Simulation summary

SevenNet-l3i5 (machine-learned potential) predicts that CdLi5Y4La2 (I4/mmm) has a volume of 27.2 Å³ per atom. DFT (PBEsol) gives VTaGe (I4/mmm) a volume of 15.0 Å³ per atom. DFT (PBEsol) gives BaRhBiO6 (P312) a volume of 16.2 Å³ per atom. SevenNet-l3i5 (machine-learned potential) gives Pd5Pt2 (C2/m) ((001)-plane biaxial strain: +1%) a volume of 15.6 Å³ per atom. PBE+U gives Cr3ZnCdO8 (P63mc) a volume of 11.7 Å³ per atom. DFT (PBEsol) predicts that NbPt (Pm-3m) has a volume of 16.5 Å³ per atom. In experiments on RuTi (Pm-3m), the volume is 14.47 Å³/atom (diffraction). DFT (LDA) predicts that B2 RuTi (Pm-3m) has a volume of 13.8 Å³ per atom. r²SCAN+rVV10 predicts that NiSb4Te7 (P-3m1) has a volume of 30.0 Å³ per atom. DFT (PBEsol) predicts that AcLaTl2Te3Se (C2/m) (+0.5% biaxial strain in the (001) plane) has a volume of 36.2 Å³ per atom. DFT (r2SCAN) predicts that AlGaS2 (I4/mcm) has a volume of 21.1 Å³ per atom. DFT (r2SCAN) predicts that AlIn5As2P4 (P1) ((010)-plane biaxial strain: -0.5%) has a volume of 25.5 Å³ per atom. PET-OMat-S (machine-learned potential) gives NbAlHfN3 (P3m1) a volume of 10.5 Å³ per atom. vdW-DF3-opt2 gives Ga2HgRhSr (P4/mmm) a volume of 23.8 Å³ per atom. DFT (LDA) gives Sc2SSe2 (R3m) a volume of 21.8 Å³ per atom. Experiment gives HgTe (F-43m) a volume of 33.50 Å³/atom (diffraction). hybrid DFT (HSE06) predicts that mercury telluride (P6422) has a volume of 31.6 Å³ per atom. hybrid DFT (HSE06) gives La6Mn2InGaS14 (P3) (spins ferromagnetic) a volume of 23.5 Å³ per atom. DFT (r2SCAN) gives PbHOBr (P63mc) a volume of 20.2 Å³ per atom. DFT (PBEsol) predicts that Pt6IrMn (I4/mmm) has a volume of 14.7 Å³ per atom. DFT (PBEsol) predicts that SnAgY (P63mc) has a volume of 22.9 Å³ per atom. SevenNet-l3i5 (machine-learned potential) predicts that Pt2NiCo (P-6m2) has a volume of 13.6 Å³ per atom. MACE-MPA-0+D3(BJ) (machine-learned potential) gives HgInBr4 (P-1) a volume of 34.2 Å³ per atom. hybrid DFT (HSE06) predicts that AlW4Ti5 (P4/mmm) has a volume of 15.9 Å³ per atom. In experiments on WB (I41/amd), the volume is 10.27 Å³/atom (diffraction). DFT (PBEsol) gives alpha-tungsten monoboride a volume of 10.3 Å³ per atom. rev-vdW-DF2 predicts that Mo2O2ICl7 (P1) has a volume of 24.1 Å³ per atom.